First-principles data

HSE06 run on gallium selenide GaSe, Se-site Cl in a sheet, 1 out of 18 finished: computed widest gap near the Fermi level = 2.287 eV, computed gap between filled and empty levels = 0.000 eV
PBEsol run on MgSiO3 post-perovskite (Cmcm) finished: computed widest gap near the Fermi level = 4.950 eV, computed gap between filled and empty levels = 4.950 eV; vs experiment: MgSiO3 (enstatite, Pbca): band gap = 8.8 eV (300 K, normal-incidence specular reflectance)
mBEEF run on In8Te3Se4S (P3m1) finished: computed widest gap near the Fermi level = 0.584 eV, computed gap between filled and empty levels = 0.584 eV
M05 run on ordered Ge1.5Si1.5N4 (P-6), Ge-site Pb, 1 out of 6 finished: computed widest gap near the Fermi level = 4.993 eV, computed gap between filled and empty levels = 4.993 eV
HSE06 run on copper bismuth hafnium sulfide CuBiHfS4 (Imma), neutral antisite Hf on the Bi sublattice, simulation box of 28 atoms finished: computed widest gap near the Fermi level = 1.198 eV, computed gap between filled and empty levels = 0.000 eV
LDA run on AlSi13C2Ge12 (P1) finished: computed widest gap near the Fermi level = 0.434 eV, computed gap between filled and empty levels = 0.000 eV
HSE12s run on MgPb2S2Se (P3m1), Cl substituting for Se, 1 in 4 finished: computed widest gap near the Fermi level = 0.432 eV, computed gap between filled and empty levels = 0.000 eV, net spin moment of the cell = 1 μB, largest spin moment on one atom = 0.054 μB
HSE06 run on monoclinic BaBiO3 (C2/m) finished: computed widest gap near the Fermi level = 0.925 eV, computed gap between filled and empty levels = 0.925 eV
HSE06 run on HfMnO4 (P2/c) (remark: not the ground state) finished: computed widest gap near the Fermi level = 2.756 eV, computed gap between filled and empty levels = 2.756 eV, largest spin moment on one atom = 2.696 μB
PBEsol run on NaHf2VF11 (C2/m), O substituting for F (site 1 of 5), 1 in 22 (remark: doubtful) finished: computed widest gap near the Fermi level = 2.627 eV
r2SCANh run on strontium iron tantalum oxide Sr2FeTaO6 (Fm-3m), O-site F, 1 out of 24 (remark: not the ground state; doubtful: the cell isn't fully relaxed) finished: computed widest gap near the Fermi level = 1.933 eV, computed gap between filled and empty levels = 0.000 eV, net spin moment of the cell = 19 μB, largest spin moment on one atom = 4.067 μB; vs experiment: Sr2FeTaO6 (alloy, Pnma): band gap = 2.08 eV (nanostructure, diffuse reflectance)
r2SCAN+D4 run on SbAsS3 (Pnma), S-site Br (2-fold site), 1 out of 24 finished: computed widest gap near the Fermi level = 1.054 eV, computed gap between filled and empty levels = 0.000 eV; vs experiment: SbAsS3 (amorphous): optical gap = 1.87 eV (film, 298 K, indirect allowed Tauc fit, after 532 nm laser illumination, optical transmission)
r2SCAN+D3(BJ) run on Ga4In4SSe7 (Cm), Ga-site Sn (site 1 of 4), 1 out of 8 (remark: doubtful) finished: computed widest gap near the Fermi level = 0.402 eV
M06-SX run on indium gallium aluminum arsenide InGa4Al3As8 (Pm) finished: computed widest gap near the Fermi level = 1.722 eV, computed gap between filled and empty levels = 1.722 eV
HSE06 run on strontium calcium lead telluride SrCa2PbTe4 (P2/m), neutral Sr vacancy, simulation box of 32 atoms finished: computed widest gap near the Fermi level = 2.531 eV, computed gap between filled and empty levels = 0.000 eV
PBEsol run on alpha-PbO2-type MgF2, Mg-site Ag, 1 out of 8 finished: computed widest gap near the Fermi level = 4.360 eV, computed gap between filled and empty levels = 0.000 eV; vs experiment: undoped MgF2 (P42/mnm): band gap = 12.2 eV
HSE06 run on indium gallium aluminum phosphide InGa2Al3P6 (P1), Ga-site Ge, 1 out of 6 finished: computed widest gap near the Fermi level = 2.024 eV, computed gap between filled and empty levels = 0.000 eV
RS-DDH run on Cs4FeO3 (P-1) finished: computed widest gap near the Fermi level = 2.508 eV, computed gap between filled and empty levels = 2.508 eV, largest spin moment on one atom = 3.559 μB
r2SCAN run on potassium lead zirconium telluride K2PbZrTe4 (P2/m), neutral Pb vacancy, simulation box of 32 atoms finished: computed widest gap near the Fermi level = 0.680 eV, computed gap between filled and empty levels = 0.000 eV
HSE06 run on AlGa6CN6 (C2), small pair separation finished: computed widest gap near the Fermi level = 1.565 eV, computed gap between filled and empty levels = 0.000 eV
HSE06 run on ordered Cs2S0.5Se0.5 (R-3m), S-site Te, 1 out of 4 finished: computed widest gap near the Fermi level = 2.644 eV, computed gap between filled and empty levels = 2.644 eV
HSE06 run on Al2BP3 (Cm), Al-site Si (site 1 of 4), 1 out of 24 finished: computed widest gap near the Fermi level = 1.587 eV, computed gap between filled and empty levels = 0.000 eV
HSE06 run on potassium rhodium selenide KRhSe2 (R-3m), K-site Ba, 14.3% Ba substitution finished: computed widest gap near the Fermi level = 1.715 eV, computed gap between filled and empty levels = 0.000 eV
HLE17 run on GaGeO3 (P-31m), Ga-site Sn, 16.7% Sn substitution finished: computed widest gap near the Fermi level = 2.166 eV, computed gap between filled and empty levels = 0.000 eV
PBEsol run on ordered In0.1Al0.9Sb (P1), Al-site Sn (site 9 of 9), 1 out of 18 finished: computed widest gap near the Fermi level = 0.268 eV, computed gap between filled and empty levels = 0.000 eV
GW (G0W0 from r2SCAN) run on Ga9TeSe5S3 (P3), long dopant–dopant distance finished: computed widest gap near the Fermi level = 2.026 eV, computed gap between filled and empty levels = 2.026 eV
HSE06 run on indium gallium phosphide In6GaP7 (P1) finished: computed widest gap near the Fermi level = 1.514 eV, computed gap between filled and empty levels = 1.514 eV
vdW-DF-cx run on spinel Ga2ZnO4, Zn-site Bi, 1 out of 4 finished: computed widest gap near the Fermi level = 1.613 eV, computed gap between filled and empty levels = 0.000 eV
HSE06 run on cadmium tin selenide Cd2SnSe4 (I-4), Sn-site Ge, 1 out of 5 finished: computed widest gap near the Fermi level = 1.745 eV, computed gap between filled and empty levels = 1.745 eV
HSE06 run on AgSe3I (Pmna), Se-site Br (3-fold site), 1 out of 24 finished: computed widest gap near the Fermi level = 1.127 eV, computed gap between filled and empty levels = 1.127 eV, net spin moment of the cell = 1 μB, largest spin moment on one atom = 0.395 μB
HSE06 run on ScVCr2O6 (R3), Mg substituting for Cr (site 1 of 2), 1 in 8 (remark: doubtful) finished: computed widest gap near the Fermi level = 1.268 eV
PBEsol run on Cs2TeCl4Br2 (I4/mmm), neutral antisite Br on the Cl sublattice, simulation box of 36 atoms finished: computed widest gap near the Fermi level = 2.103 eV, computed gap between filled and empty levels = 2.103 eV